DFT results

HSE predicts that Cd₃BeS₄ (P6₃mc) has a theoretical min. direct gap of 2.77 eV. G₀W₀@HSE06 gives ScNbN₂ (P6₃/mmc) (start: HSE06) a lowest direct HSE06+G0W0 bandgap of 0.56 eV and an excess of the smallest direct quasiparticle bandgap over the fundamental one in one-shot GW from HSE06 of 0.00 eV. r²SCAN predicts that AuOs3O9 (P6/mmm) has a ΔEf of -0.85 eV/atom. r2SCAN+D3 gives Bi₂HfTeO₇ (P1) a ΔEf of -1.89 eV/atom. r2SCAN+U predicts that MgFeO₂ (I4₁/a) has a ΔEf of -2.23 eV/atom. r2SCAN+rVV10 gives CrTc₂O₈ (C2/m) a max. atomic moment of 2.22 μ_B, a magnetization of 0.00 T, an abs(P(EF)) of 0.0 % and an energy change from FM to the most stable non-FM ordering of -9.9 meV per magnetic atom. DD-RSH-CAM with spin-orbit coupling predicts that (C2H3N)2(Br2) (C2/m) has a theoretical Eg of 6.15 eV. r²SCAN predicts that W4Fe11Al5 (I4/m) has a max. atomic moment of 2.90 μ_B, a magnetization of 0.00 T and an abs(P(EF)) of 0.0 %. r²SCAN gives Li₂SrMn₂N₂ (I4₁/amd) a ΔEf of -0.60 eV/atom. GGA-PBE gives K₂BaMnS₄ (I4̄2m) a volumetric mass density of 2.95 g/cm3 and a cohesive energy of the solid of 3.58 eV/atom. r2SCAN+rVV10 predicts that KCaBi (F-43m) has a net spin moment of 0.00 μB per atom. r²SCAN predicts that EuCO3 (R-3c) has a theoretical min. direct gap of 0.76 eV. GGA-PBE gives LaP (P6₃/mmc) (no spin) a ΔEf of -1.38 eV/atom. In experiments on LaP (NaCl type, Fm-3m), the formation enthalpy is -72.2 kcal/mol. evGW0 gives Li₂MgGeO₄ (C222₁) a theoretical Eg of 7.27 eV. In experiments on Li2MgGeO4 (orthorhombic Pmn2_1, Pmn21), the band gap is 5.47 eV (powder, 300 K, diffuse reflectance spectroscopy). HSEsol gives TlAgSe (Pnma) a net spin moment of 0.00 μB per atom. HSE gives Cs₂KTlF₆ (Fm3̄m) an average volume per atom of 21.3 Å^3/atom. r2SCAN+rVV10 gives La₂Os₂I (P6₃/mmc) an average volume per atom of 28.7 Å^3/atom. GGA-PBE gives Cs₂PdI₂Cl₄ (I4/mmm) a volumetric mass density of 4.02 g/cm3, a formation energy with respect to competing phases of 6 meV/atom and a cohesive energy of the solid of 2.63 eV/atom. GGA-PBE predicts that BaUHg₆ (P6̄m2) has a ΔEf of -0.11 eV/atom. HSE gives Ti₃Fe₃CoAl (R3m) a theoretical Eg of 0.64 eV. r2SCAN+rVV10 predicts that Cs₂Mo₃As₃ (P6̄m2) has an average volume per atom of 27.8 Å^3/atom. r²SCAN gives Mn₂Ni₄InSn (P4/mmm) a max. atomic moment of 3.86 μ_B, a magnetization of 0.99 T, an abs(P(EF)) of 37 % and an energy change from FM to the most stable non-FM ordering of 71 meV per magnetic atom. r2SCAN+rVV10 gives Ti2AlN (P63/mmc) a volumetric mass density of 4.37 g/cm3, a formation energy with respect to competing phases of -40 meV/atom, a cohesive energy of the solid of 5.92 eV/atom and a density of states at the Fermi level of 0.45 per eV per atom. Experimentally, it has a density of 4.31 g/cm³ (hexagonal H phase, 298 K, calculated from lattice parameters). PBEsol+DMFT at 600 K predicts that SrCo(TeO₃)₂ (P2₁/c) (double counting: following, kelvin: 600) has a magnetic-ion share of the DMFT DOS at the gap edge where that share is smaller (0 if gapless or if a wide band sets the gap) of 4 % and an average long-lived magnetic moment of the Co atoms from DMFT of 2.9 μ_B.